DFT results

Experimentally, KCl (Fm-3m) has a band gap of 8.5 eV (NaCl structure, approximate value). With HSEsol, we obtain for KCl a calculated band gap of 6.48 eV.

Experiment gives unstrained ZrLi2TeO6 (R3) a band gap of 4.06 eV. Calculations on rhombohedral ZrLi2TeO6 (space group R3, #146) (+1.6% biaxial strain in the (0001) plane) with PBE0 yield a calculated band gap of 5.23 eV.

Calculations on a nanosheet of SnHfS2Se2 (+2% uniaxial strain in its plane, at right angles to a shortest lattice vector) with GGA-PBEsol yield a calculated band gap of 0.00 eV.

Calculations on ZrNF (space group F-43m) with GGA-PBE yield a calculated band gap of 3.27 eV.